With DFT (r2SCAN), we obtain for monoclinic GaCuAg in Cc, #9 a calculated band-gap energy of 0.0 eV. With hybrid DFT (HSE06), we obtain for LaY2O4I in P4/mmm a calculated band-gap energy of 3.4 eV. With DFT (r2SCAN), we obtain for AgAuAlGaSe4 in I-4 a calculated band-gap energy of 0.7 eV. Calculations on hexagonal yttrium fluoroselenide in P-6m2, #187 with HSE06+D3(BJ) yield a maximum phonon frequency at Γ (simulation cell) of 382.6 cm⁻¹. With DFT (r2SCAN), we obtain for orthorhombic GeSi3 in Pmma, #51 (uniaxially strained by +2% along [100]) an atomic volume of 21 Å³ per atom. Calculations on Mn2FeNi in Pmm2 with DFT (r2SCAN) yield an average DOS within approximately ±0.4 eV of the Fermi level of 1.192 states/eV per atom, a maximum phonon frequency at Γ (simulation cell) of 343.5 cm⁻¹ and a mixing enthalpy with respect to Pmmn MnFe and Pmmn MnNi of 8.105 meV/atom. With DFT (r2SCAN), we obtain for cubic AuHf3 in Pm-3n, #223 an a-axis lattice constant of 5.440 Å, a density ρ of 15.11 g/cm³ and an average distance from each atom to its closest neighbor of 2.800 Å. Calculations on monoclinic ZnPbBaO2Br2 in Cm, #8 with DFT (r2SCAN) yield a density ρ of 6.089 g/cm³, an average distance from each atom to its closest neighbor of 2.363 Å, an a-axis lattice constant of 11.70 Å, a b-axis lattice constant of 4.093 Å, a length of lattice vector c of 8.024 Å and a β (conventional cell) of 121.4 °. With MS0, we obtain for orthorhombic InAgZr2 in Cmmm, #65 (constrained to the Zr2ZnIn lattice) an average DOS within approximately ±0.2 eV of the Fermi level of 0.928 states/eV per atom and an average band velocity magnitude at EF of 4.027 10⁵ m/s. With AM05, we obtain for rhombohedral InNaS2 in R3m, #160 a formation energy of -0.9 eV/atom. Calculations on Sr2Mg2PdPtSi4 in C222 with DFT (r2SCAN) yield a lowest q = 0 optical phonon frequency ν_opt (minus sign if imaginary) of 78.68 cm⁻¹. With DFT (PBEsol), we obtain for SrYScTe4 in P2/m (+2.4% biaxial strain in the (001) plane, other dimensions held) (remark: without LO-TO splitting) a highest Γ-point phonon frequency of 211 cm⁻¹. With DFT (r2SCAN), we obtain for Ga2B4As3Sb3 in P3m1 an a-axis lattice constant of 3.754 Å, a length of lattice vector c of 18.55 Å, a density ρ of 5.667 g/cm³ and an average distance from each atom to its closest neighbor of 2.231 Å. Calculations on Al7P4As3 in R3m with MS2 yield a calculated lowest direct band-gap energy E_dir of 2.667 eV. With hybrid DFT (HSE06), we obtain for monoclinic Cd2MgSTe2 in C2, #5 (remark: doubtful) a conduction-band effective mass of 0.13 m₀. With r²SCAN+rVV10, we obtain for rhombohedral Zn4Cd3Se7 in R3m, #160 a hole effective mass mh* harmonically averaged over directions of 0.348 m₀. Calculations on tetragonal Fr2AsCl5 in I4mm, #107 with DFT (PBEsol) (remark: doubtful: two programs disagree under PBEsol) yield a birefringence n∥ − n⊥ relative to the optic axis of -0.124. With SevenNet-l3i5+D3(BJ) (machine-learned potential), we obtain for rhombohedral zinc indium selenide in R3m, #160 a C44 of 5.76 GPa and a Poisson's ratio (Voigt–Reuss–Hill average) of 0.372. Calculations on NaRuF6 in P312 with DFT (PBEsol) yield a shear modulus (VRH average) of 8.09 GPa, an aggregate Young's modulus Y (VRH) of 21.01 GPa, a C11 of 23.25 GPa, a C12 of 10.89 GPa, a C13 of 14.51 GPa and a C33 of 35.13 GPa. Calculations on orthorhombic In2ScYN4 in Pmm2, #25 with rev-vdW-DF2 (remark: doubtful: it includes the strain energy of another functional's geometry) yield a formation energy of -0.9 eV/atom. Calculations on KCuO in Cmcm with DFT (PBEsol) yield a formation energy of -1.0 eV/atom. With DFT (LDA), we obtain for cubic NiWTi2 in Fm-3m, #225 a lowest q = 0 optical phonon frequency ν_opt (minus sign if imaginary) of 193.3 cm⁻¹. With DFT (PBEsol), we obtain for orthorhombic Ag2PtZr in Cmcm, #63 a lowest q = 0 optical phonon frequency ν_opt (minus sign if imaginary) of 32.45 cm⁻¹. Calculations on rhombohedral PtPdH6 in R-3, #148 (+0.8% biaxial strain parallel to (10-10)) with DFT (r2SCAN) yield an average DOS within approximately ±0.2 eV of the Fermi level of 0.124 states/eV per atom, a strain energy per atom of 0.240 meV/atom and an average of the two in-plane principal stresses (tension taken as positive) of 0.616 GPa. Calculations on cubic cobalt antimony sulfide in P213, #198 with DFT (r2SCAN) yield an atomic volume of 17 Å³ per atom. Experiment gives CoSbS (Pmn21) a volume of 17.15 Å³/atom (diffraction). With DFT (r2SCAN), we obtain for trigonal Pb5S4Te in P3m1, #156 a conduction-band effective mass of 0.77 m₀. With PET-OMat-S (machine-learned potential), we obtain for tetragonal Zn2PtBaGe in I4mm, #107 an atomic volume of 22 Å³ per atom. With hybrid DFT (HSE06), we obtain for orthorhombic PtRb2S2 in Immm, #71 an atomic volume of 27 Å³ per atom. Experimentally, it has a volume of 26.33 Å³/atom (diffraction). Calculations on tetragonal IrLaScSr2 in P4/mmm, #123 with DFT (r2SCAN) yield a formation energy of 0.0 eV/atom. Calculations on ZrNi2In in P63/mmc with SCAN yield an average DOS within approximately ±0.2 eV of the Fermi level of 0.594 states/eV per atom. With hybrid DFT (HSE06), we obtain for cubic potassium tantalate a calculated lowest direct band-gap energy E_dir of 4.153 eV. In experiments on it, the smallest direct gap is 4.35 eV (single crystal, spectroscopic ellipsometry). With MACE-MPA-0 (machine-learned potential), we obtain for rhombohedral AuZr2C in R-3m, #166 a bulk modulus of 149 GPa.